DFT-r2SCAN gives a (10-10) slab of α-gallium mononitride (5.5 Å thick) an electron affinity of 3.6 eV. Measurements on the (10-10) surface of GaN (P63mc) find an electron affinity of 4.06 eV ((10-10) face, scanning tunnelling spectroscopy in vacuum).